Simulation summary

## ordered Sc0.5In0.5N (space group P-4m2, #115), (001) plane strained biaxially by +1%
HSE06 results
calculated band gap: 2.40 eV

## hexagonal cadmium selenide
HSE06 results
calculated band gap: 1.57 eV
measured: band gap = 1.7 eV (bulk)

## zinc-blende GaP (space group F-43m)
HSE06@PBE results
calculated band gap: 2.22 eV
measured: band gap = 2.3 eV (zincblende, 300 K)

## antiperovskite Ca3NBi (space group Pm-3m)
HSE06@PBE results
calculated band gap: 1.25 eV

## gallium nitride, (0001) plane strained biaxially by -1%
GW (G0W0@PBEsol) results
calculated band gap: 3.21 eV
measured: unstrained GaN (wurtzite, P63mc): band gap = 3.42 eV (300 K)

## half-Heusler HfNiSn (space group F-43m)
GW (G0W0@PBE) results
calculated band gap: 0.98 eV
measured: band gap = 0.22 eV (half-Heusler, approximate, undoped)

## Nb2CSn MAX phase (space group P6_3/mmc, #194)
WC results
calculated band gap: 0.00 eV
measured: band gap = 0 eV (a metal, no gap)

## TiAl3-type TaGa3, (001) plane strained biaxially by +2.4%
PBEsol results
calculated band gap: 0.00 eV

## normal spinel magnesium aluminate, -2% [001] uniaxial strain
PBEsol results
calculated band gap: 5.26 eV

## rock-salt ZnO (space group Fm-3m)
GW (G0W0@PBEsol) results
calculated band gap: 2.34 eV
measured: ZnO (P63mc): band gap = 3.4 eV (298 K)

## ordered Mg0.5Zn0.5Se (space group R-3m, #166), under uniaxial strain of -3.6% in the [0001] direction, other dimensions fixed
HSE06@PBE results
calculated band gap: 1.10 eV

## AlBN2 (space group P-4m2, #115), (001) plane strained biaxially by +3%
PBEsol results
calculated band gap: 2.73 eV

## rutile ruthenium(IV) oxide, P = 6 GPa
WC results
calculated band gap: 0.00 eV
measured: RuO2 (rutile, P42/mnm) at ambient pressure: band gap = 0 eV (metallic, no gap)

## antimony thiophosphate (space group I-4, #82)
HSE06@PBE results
calculated band gap: 1.01 eV

## ordered CdS0.5Se0.5 (space group P-4m2, #115), under uniaxial strain of +2% in the [001] direction, other dimensions fixed
AM05 results
calculated band gap: 0.66 eV

## zincblende zinc sulphide (space group F-43m, #216), +1% [111] uniaxial strain
GW (G0W0@PBE) results
calculated band gap: 3.31 eV
measured: unstrained ZnS (cubic, F-43m): band gap = 3.8 eV (single crystal)

## B2 PdCu (space group Pm-3m, #221), P = 10 GPa
r2SCAN results
calculated band gap: 0.00 eV
measured: PdCu (Pm-3m) at ambient pressure: band gap = 0 eV (metallic, no gap)

## ordered Rb0.5K0.5F (space group P4/mmm, #123)
HSE06@PBE results
calculated band gap: 7.85 eV

## sodium nitrite (space group Imm2, #44), (010) plane strained biaxially by +0.5%
LDA results
calculated band gap: 2.17 eV
measured: unstrained NaNO2 (Imm2): optical gap = 3.14 eV (293.15 K, optical absorption edge)

## D022 niobium trialuminide, P = 15 GPa
PBE results
calculated band gap: 0.00 eV
measured: NbAl3 (phase not stated) at ambient pressure: band gap = 0 eV (metallic, no gap)

## intermetallic LiAg (space group P4/mmm, #123)
PBE results
calculated band gap: 0.00 eV

## D019 MoIr3
r2SCAN results
calculated band gap: 0.00 eV

## ordered Cd0.5Hg0.5S (space group P3m1, #156)
HSE06 results
calculated band gap: 0.88 eV

## In2AlN3 (indium aluminum nitride) (space group I-4m2, #119)
HSE06@PBE results
calculated band gap: 1.49 eV